We ran DFT-r2SCAN on KV₂F₆ [No. 225] and found that its maximum local moment m_max is 1.91 Bohr magnetons, its volume magnetization μ0M is 0.46 T, its absolute spin polarisation at the Fermi level is 100 % and its FM stabilisation energy against the most favourable competing order is 4 meV per magnetic atom.
We ran r2SCAN+rVV10 on Pb₂ScOsO₆ [No. 12] and found that its maximum local moment m_max is 1.28 Bohr magnetons, its volume magnetization μ0M is 0.00 T and its FM stabilisation energy against the most favourable competing order is -92 meV per magnetic atom.
We ran DFT-r2SCAN on U₂ReOs [No. 25] (remark: the magnetic order is undecided) and found that its maximum local moment m_max is 0.62 Bohr magnetons, its volume magnetization μ0M is 0.17 T, its absolute spin polarisation at the Fermi level is 10 % and its FM stabilisation energy against the most favourable competing order is 3.8 meV per magnetic atom.
When CsUF₄ [No. 62] is calculated with DFT-r2SCAN (remark: the magnetic order is undecided), the maximum local moment m_max is 2.46 Bohr magnetons and the volume magnetization μ0M is 0.32 T.
When CuCo₂Mn₃O₈ [No. 2] is calculated with DFT-r2SCAN, the maximum local moment m_max is 3.27 Bohr magnetons, the volume magnetization μ0M is 0.32 T, the absolute spin polarisation at the Fermi level is 100 % and the FM stabilisation energy against the most favourable competing order is -92 meV per magnetic atom.
When NaCo₂O₄ [No. 12] is calculated with r2SCAN+U, the maximum local moment m_max is 1.04 Bohr magnetons and the volume magnetization μ0M is 0.00 T. Experimentally, Na0.5CoO2 (alloy, Pmmn) has an ordered moment of 0.34 μB (for Co, Co1 site (larger moment), low temperature, neutron diffraction).
We ran DFT-PBE on Gd₃Ni₂ [No. 12] and found that its maximum local moment m_max is 7.04 Bohr magnetons, its volume magnetization μ0M is 0.77 T, its absolute spin polarisation at the Fermi level is 4 % and its FM stabilisation energy against the most favourable competing order is -1 meV per magnetic atom. Experiment gives it a net moment of 4.2 μB/atom (at 5 K, by magnetisation, on a polycrystal).
When RbMnF₄ [No. 140] is calculated with DFT-PBE, the maximum local moment m_max is 3.07 Bohr magnetons, the volume magnetization μ0M is 0.00 T and the FM stabilisation energy against the most favourable competing order is -10 meV per magnetic atom. Measurements on RbMnF4 (phase not stated) find an ordered moment of 2.97 μB (for Mn, 1.5 K, neutron powder diffraction).
We ran r2SCAN+U on Na4NiPd3F12 [R3] and found that its maximum local moment m_max is 1.72 Bohr magnetons and its volume magnetization μ0M is 0.00 T.
We ran DFT-PBE on CrTiO₄ [No. 65] and found that its maximum local moment m_max is 1.72 Bohr magnetons, its volume magnetization μ0M is 0.38 T, its absolute spin polarisation at the Fermi level is 100 % and its FM stabilisation energy against the most favourable competing order is 17 meV per magnetic atom.
We ran r2SCAN+U on La2ZnNiO5 [P2/m] and found that its maximum local moment m_max is 1.59 Bohr magnetons, its volume magnetization μ0M is 0.00 T and its FM stabilisation energy against the most favourable competing order is -61 meV per magnetic atom.
We ran DFT-r2SCAN on La₂CuRuO₆ [No. 2] and found that its maximum local moment m_max is 1.13 Bohr magnetons and its volume magnetization μ0M is 0.19 T.